DFT results

According to GGA-PBE, LaNi2P2 [I4/mmm] (+1.2% shear strain between [110] and [001]) has a calculated band gap of 0.0 eV. In the lab, unstrained LaNi2P2 (I4/mmm) shows a band gap of 0 eV (metallic, no gap).
According to PBE0@PBE, yellow-phase CsPbI3 has a calculated band gap of 3.8 eV.
According to HSE06@PBE, ordered Sn0.5Si0.25Ge0.25O2 [No. 71] has a calculated band gap of 3.3 eV.
According to r2SCAN+rVV10, graphite (C) [No. 194] has a calculated band gap of 0.0 eV. When it is measured, the band gap is 0.0 eV (graphite, 0 K).
According to LDA, Ti6C5N [No. 164] has a calculated band gap of 0.0 eV.
According to GGA-PBE, α-PbO2-type GeO2 [Pbcn] has a calculated band gap of 1.1 eV. Experiment gives GeO2 (rutile, P42/mnm) a band gap of 4.68 eV (10 K, optical absorption).
According to HSE, ordered GeZr0.5Ti0.5O3 [No. 225] has a calculated band gap of 2.8 eV.
At the GGA-PBEsol level, RuCrCN [No. 187] shows a calculated band gap of 0.0 eV.